DFT results

compound  symmetry  system  functional  result  experiment
hexagonal ZnTe  P6_3mc, No. 186  -  r²SCAN  lattice thermal conductivity along a at 300 K by the Boltzmann equation in r2SCAN 15.68 W/(m K); lattice thermal conductivity along b at 300 K by the Boltzmann equation in r2SCAN 15.68 W/(m K); lattice thermal conductivity along c at 300 K by the Boltzmann equation in r2SCAN 16.15 W/(m K); free path beyond which half of the heat is carried at 300 K by the Boltzmann equation in r2SCAN 286.1 nm; mean lattice thermal conductivity with one isotope of each element at 300 K by the Boltzmann equation in r2SCAN 16.41 W/(m K); share of the heat-carrying phonons' scattering that is by four-phonon collisions at 300 K by the Boltzmann equation in r2SCAN 19.4 %  ZnTe (F-43m): thermal conductivity = 0.18 W/(cm K) (300 K, lattice part), thermal conductivity = 18 W/(m K) (300 K)
Zr6ON2  Pnnm, No. 58  (103) surface  r²SCAN  work function 3.16 eV  -